{"formula": "VTi4SiB2", "sg": "I4/mcm", "xc": "r²SCAN", "volume [Å³ per atom]": 13.0}
{"formula": "Ga3In2La3O12", "sg": "Ia-3d", "xc": "HSE06", "volume [Å³ per atom]": 13.6}
{"formula": "Be2W2TiC4", "sg": "R-3m", "case": "no spin", "xc": "HSE06", "volume [Å³ per atom]": 8.9}
{"formula": "Li5B4", "sg": "P-3m1", "xc": "r²SCAN", "volume [Å³ per atom]": 12.6}
{"formula": "GaBe2Ta3C", "sg": "F-43m", "xc": "r²SCAN", "volume [Å³ per atom]": 13.2}
{"formula": "Ta4C3S2", "sg": "P-3m1", "xc": "r2SCAN+D4", "volume [Å³ per atom]": 13.7}
{"formula": "Nd4Cd15S21", "sg": "P31m", "xc": "r²SCAN", "volume [Å³ per atom]": 26.3}
{"formula": "Cu3AuO2", "sg": "I4132", "xc": "r2SCAN+U", "volume [Å³ per atom]": 14.1}
{"formula": "CuAgO2", "sg": "I4_1/a", "xc": "r2SCAN+U", "volume [Å³ per atom]": 11.6, "measured": "CuAgO2 (R-3m): volume 12.39 Å³/atom (diffraction)"}
{"formula": "PdH", "sg": "Pbam", "xc": "r²SCAN", "volume [Å³ per atom]": 8.9, "measured": "PdH (Fm-3m): volume 8.52 Å³/atom (diffraction)"}
{"formula": "Zn4Sb2Te3", "sg": "P222_1", "xc": "r2SCAN+rVV10", "volume [Å³ per atom]": 29.6}
{"formula": "V3AgBa5O12", "sg": "P6_3/m", "xc": "r2SCAN+U", "volume [Å³ per atom]": 18.3}
{"formula": "Al4FeZnO8", "sg": "F-43m", "xc": "r2SCAN+U", "volume [Å³ per atom]": 9.6}
{"formula": "CuGeO3", "sg": "R-3", "xc": "r2SCAN+U", "volume [Å³ per atom]": 17.1, "measured": "CuGeO3 (Pmma): volume 11.98 Å³/atom (diffraction)"}
{"formula": "BiPbIn", "sg": "P6_3mc", "xc": "r2SCAN+rVV10", "volume [Å³ per atom]": 30.0}
{"formula": "Ta5Sb3As", "sg": "Cm", "xc": "r2SCAN+rVV10", "volume [Å³ per atom]": 20.1}